{"formula": "MoCo2NiAl2", "sg": "No. 107", "xc": "HSE12", "remark": "doubtful: it relaxed to a cell whose proportions differ from the given one's by over 8%", "atomic volume [Å^3/atom]": 12.5}
{"formula": "Hg2Pb2AsP2Sb", "sg": "C2", "xc": "r²SCAN", "remark": "doubtful: two programs disagree under PBEsol", "atomic volume [Å^3/atom]": 30.0}
{"formula": "Pb2CdO2Cl2", "sg": "No. 12", "xc": "optPBE-vdW", "atomic volume [Å^3/atom]": 22.8}
{"formula": "YHfB4", "sg": "P6/mmm", "case": "2 + 2 superlattice", "xc": "r²SCAN", "atomic volume [Å^3/atom]": 10.9}
{"formula": "Ba2TlInSb2", "sg": "No. 8", "xc": "GGA-PBEsol", "atomic volume [Å^3/atom]": 36.7}
{"formula": "FrBaF3", "sg": "No. 161", "xc": "GGA-PBEsol", "atomic volume [Å^3/atom]": 24.7}
{"formula": "SrCaSSe", "sg": "No. 160", "xc": "r²SCAN", "atomic volume [Å^3/atom]": 26.8}
{"formula": "LaRhAs", "sg": "No. 109", "xc": "GGA-PBEsol", "atomic volume [Å^3/atom]": 21.4, "measured": "volume 21.84 Å³/atom (diffraction)"}
{"formula": "ZrNiCuAl", "sg": "F-43m", "case": "+0.75% biaxial strain in the (001) plane", "xc": "MACE-MPA-0 (machine-learned potential)", "atomic volume [Å^3/atom]": 14.9}
{"formula": "tetragonal WO3", "sg": "No. 130", "case": "+3% uniaxial deformation along [110]", "xc": "HSE06", "atomic volume [Å^3/atom]": 14.1, "measured": "unstrained WO3 (P4/ncc): volume 13.74 Å³/atom (diffraction)"}
{"formula": "Ge4SnS3Se2", "sg": "Imm2", "xc": "HSE06", "atomic volume [Å^3/atom]": 22.8}
{"formula": "Fe2SnGe", "sg": "No. 123", "xc": "GGA-PBEsol", "atomic volume [Å^3/atom]": 13.3}
{"formula": "AgBiO3", "sg": "C2/m", "xc": "HISS+SOC", "atomic volume [Å^3/atom]": 15.3, "measured": "AgBiO3 (R-3): volume 14.81 Å³/atom (diffraction)"}
{"formula": "VCo", "sg": "No. 221", "xc": "HSEsol", "atomic volume [Å^3/atom]": 11.9}
{"formula": "beta-Ti3Au", "sg": "No. 223", "xc": "EAM (force field)", "atomic volume [Å^3/atom]": 18.4, "measured": "volume 16.54 Å³/atom (diffraction)"}
{"formula": "cubic Sr2Si", "case": "(001) plane strained biaxially by +0.8%", "xc": "r²SCAN", "atomic volume [Å^3/atom]": 37.5, "measured": "unstrained Sr2Si (Pnma): volume 33.35 Å³/atom (diffraction)"}
{"formula": "Li2PtAl", "sg": "No. 216", "xc": "HSE06", "atomic volume [Å^3/atom]": 13.6, "measured": "volume 13.47 Å³/atom (diffraction)"}
{"formula": "CaOBr", "sg": "C2/m", "xc": "rVV10", "atomic volume [Å^3/atom]": 21.7}
{"formula": "MoIr3Al2", "sg": "No. 123", "xc": "r²SCAN+SOC", "atomic volume [Å^3/atom]": 13.8}
{"formula": "Cd3SnSe4", "sg": "No. 121", "case": "+1% uniaxial deformation along [100]", "xc": "LDA", "atomic volume [Å^3/atom]": 29.2}
{"formula": "TaVAl2", "sg": "P4/mmm", "xc": "MACE-MPA-0 (machine-learned potential)", "atomic volume [Å^3/atom]": 15.7}
{"formula": "6H-ZnS", "sg": "P63mc", "case": "at 3 GPa", "xc": "SCAN+rVV10", "atomic volume [Å^3/atom]": 18.6, "measured": "ZnS (8-layer polytype, P63mc) at ambient pressure: volume 19.71 Å³/atom (diffraction)"}
{"formula": "Hf2Ti2O", "sg": "No. 123", "case": "-1% uniaxial deformation along [110]", "xc": "r²SCAN", "atomic volume [Å^3/atom]": 16.0}
{"formula": "HgZnSn2Bi4", "sg": "I-4", "xc": "LDA", "atomic volume [Å^3/atom]": 34.5}